Simulation summary

TiSn3Se8 (P2/m, #10) / rev-vdW-DF2 / computed E_gap: 0.00 eV
Sc3S2 (R-3m, #166), [11-20], [0001] shear strain component = +6.75% / HSE12 / computed E_gap: 0.00 eV
Ag8SF6 (R-3, #148), +0.5% equibiaxial strain in (10-10) / DFT-LDA / computed E_gap: 0.00 eV
BaWF6 (R-3m, #166), in the BaPbF6 lattice / HSE (remark: doubtful: a missing or small moment may come from starting with too little spin, or none) / computed E_gap: 1.50 eV
rubidium iodate (R3m, #160), in the CsIO3 lattice / GW (G0W0 from PBE) / computed E_gap: 5.30 eV [experimental value: unstrained RbIO3 (R3m): optical gap = 4.0 eV (at an unstated temperature)]
Ge3Si6C (R3m) / vdW-DF / computed E_gap: 0.00 eV
ordered In0.5Al0.5N (P3m1, #156), +1% uniaxial strain parallel to [0001] / GGA-PBEsol / computed E_gap: 0.85 eV [experimental value: In0.5Al0.5N (alloy, wurtzite, P63mc): optical gap = 2.56 eV (film, sputtered on sapphire, degenerate n-type 10^20-10^21 cm-3, Burstein-Moss shifted)]
KAlS3 (Cmc21, #36) / PBE0-1/3 / computed E_gap: 2.05 eV
ordered In0.5Ga0.5As0.5P0.5 (P-4m2, #115), -1.5% uniaxial strain parallel to [001] / HSE / computed E_gap: 1.23 eV
wurtzite magnesium telluride / HSE / computed E_gap: 3.31 eV [experimental value: band gap = 3.49 eV (β, wurtzite, direct)]
Sb2Se2Te (R3m, #160) / DFT-LDA / computed E_gap: 0.30 eV
Au3In (Pmmn, #59) / HSE / computed E_gap: 0.00 eV
TiMoS3Se (P3m1, #156) / vdW-DF-cx / computed E_gap: 0.00 eV
cesium hexafluoroosmate(V) (R-3m, #166), [1-100], [11-20] shear strain component = +2.4% / HSE12s / computed E_gap: 4.33 eV
CaMg2Cd2 (I4/mmm) / HSE12s / computed E_gap: 0.00 eV
MnFeIrSn (Pmmm, #47) / r²SCAN / computed E_gap: 0.00 eV
BaPbLu4O8 (Amm2), -1.5% biaxial strain in the (001) plane / DD-PBE0+SOC / computed E_gap: 4.41 eV
Hf3TaCN3 (P3m1, #156) / HSE / computed E_gap: 0.00 eV
Ba2SrCd2 (P-3m1), on the lattice of Ba2SrIn2 / HISS+SOC / computed E_gap: 0.00 eV
Zn3InAlSe3S3 (P1, #1) / r2SCAN+D4 / computed E_gap: 2.14 eV
vacancy-ordered double perovskite rubidium hexachloroplatinate / DD-r2SCANH / computed E_gap: 4.93 eV
hexagonal gallium phosphide, -1.5% equibiaxial strain in (11-20) / GW (G0W0 from HSE06) / computed E_gap: 2.13 eV [experimental value: GaP (P63mc): band gap = 2.19 eV (nanostructure, film, 10 K, photoluminescence excitation)]
In2Al2N3Sb (Pm, #6) / HISS / computed E_gap: 0.00 eV
tetragonal zircon BiVO4 (I41/amd) / vdW-DF2 / computed E_gap: 2.66 eV